Calculated properties

At the r2SCAN meta-GGA level, AlB2-type TaB₂ shows a lowest q = 0 optical phonon frequency ν_opt (minus sign if imaginary) of 409.3 cm⁻¹, a phonon resistivity ρph perpendicular to c at room temperature of 11.69 micro-ohm cm, a phonon-limited resistivity along the c axis at room temperature of 11.72 micro-ohm cm, an electron-phonon coupling strength λ of 1.115 and an electron MFP at room temperature of 5.580 nm. In the lab, it shows a resistivity of 14 μΩ cm (298 K, probably sintered sample) and a resistivity of 14 μΩ cm.
At the r2SCAN meta-GGA level, rock-salt NaCl shows a calculated Eg^dir of 6.025 eV. As measured, it has a band gap of 9.1 eV.
According to r2SCAN meta-GGA, WVN (#160) has a near-Fermi-level density of states (DOS, window half-width ≈ 0.2 eV) of 0.583 states/eV per atom, an average vF of 3.242 10⁵ m/s, a direction-averaged Drude plasma frequency of 3.955 eV, an intraband plasma frequency ωp (E ∥ ab) of 3.904 eV, an ωp ∥ c of 4.054 eV and a (ρλ)_avg over directions of 10.75 10⁻¹⁶ Ω m².
At the DFT (PBEsol) level, TiCoCuAl (P4mm) shows a B0 of 161 GPa.
At the PET-MAD-S 1.6 (machine-learned potential) level, delta′-NbN (#194) (under biaxial strain of +1.2% in the (0001) plane) shows an energy difference ΔE with respect to the unstrained lattice of 5.998 meV/atom and an average in-plane stress (tensile positive) of 7.360 GPa.
According to PBE0@PBE, BaSb₂O₆ (#162) (same cell size and shape as SrSb₂O₆) has a calculated electronic band gap of 5.59 eV.
According to r2SCAN meta-GGA, ZrVC₂ (#123) has a near-Fermi-level density of states (DOS, window half-width ≈ 0.2 eV) of 0.468 states/eV per atom and an average vF of 4.179 10⁵ m/s.
According to PET-OMAD-S (machine-learned potential), cristobalite-type BPO₄ (#82) has a volume per atom of 10.7 Å³ per atom. Experiment gives it a volume of 10.38 Å³/atom (diffraction).
According to DFT (PBEsol), rock-salt GaTe (Fm-3m) has an electron-phonon coupling strength λ of 0.608 and an electron MFP at room temperature of 7.925 nm.
According to DFT (PBEsol), YAlN₂ (#156) has a conduction-band effective mass of 0.25 m_e.
According to r2SCAN meta-GGA, TiHfSiGe (#35) has a volume per atom of 16.8 Å³ per atom.
At the DFT (PBE) level, ordered Mg₀.₅Hg₀.₅S (#115) (under biaxial strain of +1% in the (001) plane) shows a conduction-band effective mass of 0.15 m_e.
According to MACE-MPA-0 (machine-learned potential), HfRuN (P3m1) has a volume per atom of 13.3 Å³ per atom.
At the MEAM (force field) level, rock-salt TiN (+2.4% [111] uniaxial strain) shows an energy difference ΔE with respect to the unstrained lattice of 7.696 meV/atom and a tension-positive uniaxial stress of 10.73 GPa.
At the LAK level, ScYGaN₃ (#156) shows a conduction-band effective mass of 0.40 m_e.
According to r2SCAN meta-GGA, WC-type MoC (10 GPa) has a ρ0λ within the basal plane of 15.73 10⁻¹⁶ Ω m² and a (ρλ)_c of 19.56 10⁻¹⁶ Ω m².
At the DFT (PBEsol) level, AgBiS₂ (#166) shows a conduction-band effective mass of 0.26 m_e.
According to DFT (PBE), MgHgSeTe (R3m) has a lowest q = 0 optical phonon frequency ν_opt (minus sign if imaginary) of 35.45 cm⁻¹.
According to r2SCAN meta-GGA, WNbC2 (Imm2) has a formation energy of -0.23 eV/atom.
According to r2SCAN meta-GGA, ZrMo₂ (#227) (same cell size and shape as ZrZn₂) has a near-Fermi-level density of states (DOS, window half-width ≈ 0.2 eV) of 0.465 states/eV per atom.
According to HSE06@PBE, B1 BaSe (6 GPa) has a calculated electronic band gap of 2.44 eV. As measured, BaSe (NaCl type, Fm-3m) at ambient pressure has a band gap of 3.42 eV (single crystal, 2 K, indirect, X conduction band to Γ valence band).
According to GW (G0W0@PBEsol), rock-salt CaSe (#225) has a calculated electronic band gap of 3.52 eV. Experiment gives it a band gap of 3.85 eV (NaCl type, single crystal, 2 K, indirect, X conduction band to Gamma valence band).
At the DFT (PBEsol) level, wurtzite AlN (P63mc) (+2% biaxial strain in the (0001) plane) shows a conduction-band effective mass of 0.29 m_e.
At the DFT (PBE) level, body-centered cubic Rb shows a volume per atom of 91.3 Å³ per atom. Measurements on Rb (Im-3m) find a volume of 88.56 Å³/atom (90 K, diffraction).
At the DFT (PBEsol) level, CaPb₃S₄ (#221) shows a volume per atom of 25.0 Å³ per atom.
According to DFT-LDA, Ta₆SnSb (#200) has a B0 of 208 GPa.
According to DFT (PBEsol), ZrTi3C4 (Pm-3m) has a B0 of 252 GPa.
According to rev-vdW-DF2, Cd2SSe (P-4m2) (+2% uniaxial strain along [001], other dimensions held) has a conduction-band effective mass of 0.06 m_e.
At the DFT (PBE) level, ordered In₀.₅Ga₀.₅N (#160) (-1.5% [0001] uniaxial strain) shows a calculated Eg^dir of 0.326 eV. Measurements on In0.5Ga0.5N (alloy, wurtzite, P63mc) find a band gap of 1.75 eV (film, 295 K, optical absorption).
At the DFT (PBEsol) level, rock-salt NbC (Fm-3m) shows a near-Fermi-level density of states (DOS, window half-width ≈ 0.4 eV) of 0.359 states/eV per atom, a direction-averaged Drude plasma frequency of 7.566 eV and a (ρλ)_avg over directions of 7.102 10⁻¹⁶ Ω m².
According to r2SCAN meta-GGA, rock-salt BaTe (under biaxial strain of -2% in the (001) plane) has a volume per atom of 42.5 Å³ per atom. Experiment gives unstrained BaTe (Fm-3m) a volume of 42.62 Å³/atom (diffraction).
At the revPBE+D3(BJ) level, ordered In₀.₅Al₀.₅N (#160) (+3% (0001) biaxial strain, out-of-plane dimension fixed) shows a conduction-band effective mass of 0.12 m_e.